First-principles data

compound, space group, case, method, remark, result, experiment
NaCu4As, Cmcm, -, r²SCAN+rVV10, -, formation energy per atom -0.1 eV atom⁻¹, -
HgNbO3, I4122, -, r²SCAN, -, calculated Kane energy at the minimum direct band gap 0.72 eV, -
KMg4As3, P4/mmm, -, r²SCAN+rVV10, -, volume per atom 25 Å^3/atom, -
LiCoAlSi, F-43m, -, r²SCAN, -, highest Γ-point phonon frequency without LO–TO splitting 520 cm^-1; lowest optical phonon frequency 244 cm^-1; rms vibrational wavenumber 327 cm^-1, -
hexagonal ZIS, P63mc, -, "a calculation of effective masses (r²SCAN on HSE06+D3's structure, without spin-orbit coupling)", or more, hole effective mass in the heaviest direction 50 m_0, -
Na2MgH4, I4/mmm, temperature: 300, "self-consistent phonons (a learned potential corrected by r²SCAN+rVV10, on DFT's structure as the potential relaxed it when warm)", -, "lattice anharmonicity σ at 300 K (SCPH with an r²SCAN-corrected force field, zero-point effects omitted) 0.39", -
LiBTe2, I-42d, -, HSE06, -, calculated min. direct gap 1.85 eV, -
cesium tin fluoride (CsSnF3), Cmcm, -, HSE06, -, calculated min. direct gap 3.45 eV, -
YTa2H6, I4/mmm, -, PBEsol, -, volume per atom 9 Å^3/atom, -
Cs2MnVBr6, Fm-3m, -, HSE06, -, volume per atom 31 Å^3/atom, -
Hg5As2I4, I-4, carriers: electrons, a thermal average over PBEsol's bands (fitted to HSE06's), -, "m*_cond (electrons, HSE06 bands) 0.155 m_0", -
tellurium dioxide (TeO2), P21/c, -, HSE06, -, volume per atom 17 Å^3/atom, TeO2 (P41212): volume 14.66 Å³/atom (diffraction)
ZrBrCl, P-3m1, -, r²SCAN+rVV10, -, formation energy per atom -1.8 eV atom⁻¹, -
Ge2ON2, Pbcn, temperature: 300, r²SCAN, -, fractional four-phonon contribution to the inverse lifetime of heat-carrying phonons at 300 K from Boltzmann transport theory at the r2SCAN level 17 %; thermal-conductivity-weighted median phonon mean free path at 300 K from r2SCAN BTE calculations 239.4 nm, -
RbKCl2, Fm-3m, -, r²SCAN+rVV10, -, mass per unit volume 2.92 g/cm3; formation energy ΔEcp relative to the most competing phases 23 meV per atom; atomization energy per atom 3.36 eV atom⁻¹, "K0.5Rb0.5Cl (alloy, rock salt, Fm-3m): density 2.434 g/cm³ (300 K, X-ray density)"
CaY2H4O2, Imm2, -, r²SCAN, -, electron effective mass in the lightest direction 0.36 m_0; maximum directional electron effective mass 1.09 m_0; electron DOS mass 0.67 m_0; energy separation to the next conduction band at the CBM 2.42 eV; minimum interband spacing to the next-higher band over near-edge electron states 2.17 eV; minimum eigenvalue of the hole effective-mass tensor 0.46 m_0, -
Ba2HfPoO6, R-3, -, r²SCAN, -, electron band mass 0.59 m_0, -
TlLaO2, R-3m, -, r²SCAN, -, formation energy per atom -2.4 eV atom⁻¹, -
Hg3SbO2F6, R-3m, -, r²SCAN+rVV10, -, mass per unit volume 7.60 g/cm3; formation energy ΔEcp relative to the most competing phases 95 meV per atom; atomization energy per atom 2.93 eV atom⁻¹; Fermi-level density of states 0.10 per eV per atom, -
cesium orthovanadate (Cs3VO4), I-43m, -, r²SCAN+rVV10, -, highest Γ-point phonon frequency without LO–TO splitting 808 cm^-1; phonon frequency ω of the strongest Raman-active mode with 120 < ω < 400 cm⁻¹ 334 cm^-1; scattering efficiency S of the strongest band at Raman shifts from 120 to 400 cm⁻¹ 142.2 10⁻⁹ per cm and steradian; total Raman scattering efficiency in the 120–400 cm⁻¹ range (excluding LO modes) 147.9 10⁻⁹ per cm and steradian; peak area of the strongest Raman mode in the 120–400 cm⁻¹ region normalized to the area of the entire spectrum 66 %, -
Mg2PdPt4Zn3, Pmmm, -, "phonons alone in r²SCAN, at 300 K", -, electron mean free path λ at 300 K (r2SCAN) 35.6 nm, -
Ag2BaSiTe4, I-42m, -, r²SCAN+rVV10, -, calculated band-gap energy 0.2 eV, -
hafnium diselenide (HfSe2), R-3m, -, r²SCAN, -, r2SCAN-calculated ε_inf 8.78, "HfSe2 (P-3m1): electronic permittivity 7.25 (in the basal plane, FTIR micro-reflectance)"
RbZn2Sb2, I4/mmm, -, PBEsol, -, line resistivity at 8 nm linewidth and 300 K (square cross-section) 34.3 μΩ-cm, -
lithium orthoniobate (Li3NbO4), P21/m, -, r²SCAN+rVV10, -, mass per unit volume 3.92 g/cm3; formation energy ΔEcp relative to the most competing phases 44 meV per atom; atomization energy per atom 5.50 eV atom⁻¹, -
Sr3Mg5Hg6Te2, R-3m, -, "r²SCAN+rVV10, from the Fermi surface", -, mean plasma energy ħω_p 3.74 eV, -
Sr3MgGe2O8, P21/c, -, r²SCAN, -, calculated min. direct gap 4.61 eV, -
Ga4Al2O9, C2/m, -, "an optimally tuned hybrid (PBE-based, with a spin-orbit correction)", -, calculated Eg^dir − Eg (optimally tuned hybrid) 0.02 eV, -
Ca2ScAsO6, P21/c, -, r²SCAN, -, mass per unit volume 4.39 g/cm3; atomization energy per atom 5.69 eV atom⁻¹, -
CaGe2Br6, P-31m, -, r²SCAN+rVV10, -, mass per unit volume 4.08 g/cm3; atomization energy per atom 3.24 eV atom⁻¹, -
CsLuO2, R-3m, -, r²SCAN, -, volume per atom 18 Å^3/atom, -
niobium dioxide bromide (NbO2Br), Ama2, -, HSE06, -, calculated min. direct gap 2.69 eV, -